First-principles data

* Ca3N2 in C2/m: HSE06 theoretical energy gap 2.21 eV [lab value: Ca3N2 (α, anti-bixbyite, Ia-3): band gap = 1.55 eV]
* ordered In$_{1.5}$Ga$_{0.5}$O$_3$ in Pmmn, No. 59: r²SCAN total magnetic moment per atom 0.00 μB/atom
* LiGdHg$_{16}$Be$_2$Se$_{20}$ in P$\bar{4}$, No. 81: HSEsol enthalpy of formation -0.49 eV per atom
* SrAl$_2$Ge$_2$O$_8$ in P$\bar{3}$, No. 147: HSE06 enthalpy of formation -2.56 eV per atom
* Li$_2$BiCu$_4$O$_8$ in P2/c, No. 13: r²SCAN density ρ 5.77 g/cc, energy relative to competing phases 102 meV atom⁻¹, E$_{coh}$ 3.93 eV per atom, total density of states (TDOS) at E$_F$ 0.12 per eV per atom
* TlZr$_4$Te$_5$ in P$\bar{6}$m2, No. 187: r²SCAN total magnetic moment per atom 0.00 μB/atom
* α-GeS: HSE06 theoretical energy gap 0.50 eV [lab value: band gap = 1.59 eV (single crystal, room-temperature absorption)]
* Li3Al2H9 in P63/m: HSE06 theoretical smallest direct band-gap energy E$_g$,dir 4.76 eV
* PtBiSb in P3m1, No. 156: r2SCAN+D4 total magnetic moment per atom 0.00 μB/atom
* CsAg$_2$I$_3$ in Cmcm, No. 63: r2SCAN+rVV10 modulus of elasticity in shear 6 GPa, modulus of elasticity in tension 15 GPa
* As$_{15}$Te$_2$S$_{16}$Br$_{15}$ in P1, No. 1: HSE06+D3 enthalpy of formation -0.25 eV per atom
* CsHf$_2$Te$_3$Se in P2$_1$/m, No. 11: LDA total magnetic moment per atom 0.00 μB/atom
* Ra$_4$TiO$_6$ in Amm2, No. 38: r²SCAN V/N 19.1 Å^3/atom
* CaNdAlTiO$_6$ in Pc, No. 7: r²SCAN (remark: 4f moments left out) total magnetic moment per atom 0.00 μB/atom
* LaSc$_7$In$_8$F$_{48}$ in R3, No. 146: r2SCAN0 total magnetic moment per atom 0.00 μB/atom
* Mg$_2$Zr$_3$N$_5$ in P6$_3$/mmc, No. 194: r²SCAN density ρ 5.63 g/cc, energy relative to competing phases 16 meV atom⁻¹, E$_{coh}$ 6.12 eV per atom, total density of states (TDOS) at E$_F$ 0.05 per eV per atom
* HgZn$_6$O$_7$ in P6$_3$, No. 173: HSE06 theoretical energy gap 1.71 eV
* ZnInAlSnN$_4$ in P2$_1$, No. 4: G0W0 with spin-orbit coupling theoretical energy gap 2.22 eV
* V$_5$Mn$_4$FeCu$_2$ in Pmma, No. 51: r²SCAN theoretical energy gap 0.00 eV
* BaSc$_4$Ir$_3$Zn in P4/nmm, No. 129: PBEsol density ρ 8.73 g/cc, energy relative to competing phases 65 meV atom⁻¹, total density of states (TDOS) at E$_F$ 0.40 per eV per atom
* B$_9$C$_2$N$_9$ in P1, No. 1: r2SCAN+rVV10 enthalpy of formation -1.23 eV per atom
* ZnGa$_4$GeSi$_3$O$_{15}$ in P2$_1$/m, No. 11: HSE06 enthalpy of formation -2.20 eV per atom
* BaBe$_2$N$_2$ in I4/mcm, No. 140: r²SCAN V/N 13.4 Å^3/atom
* CsLiGa$_2$Te$_2$Se$_2$ in I$\bar{4}$m2, No. 119: r2SCAN+rVV10 particle elongation (Gibbs–Wulff construction) 1, degree of flatness of the equilibrium particle shape 1.08, percentage area of the main crystallographic form in the equilibrium habit 57 %, Wulff-shape surface energy Σγ_hkl A$_{hkl}$/ΣA_hkl 0.41 J/m^2, nanoparticle formation energy (size 5 nm) -0.792 eV per atom, equilibrium morphology sphericity 0.93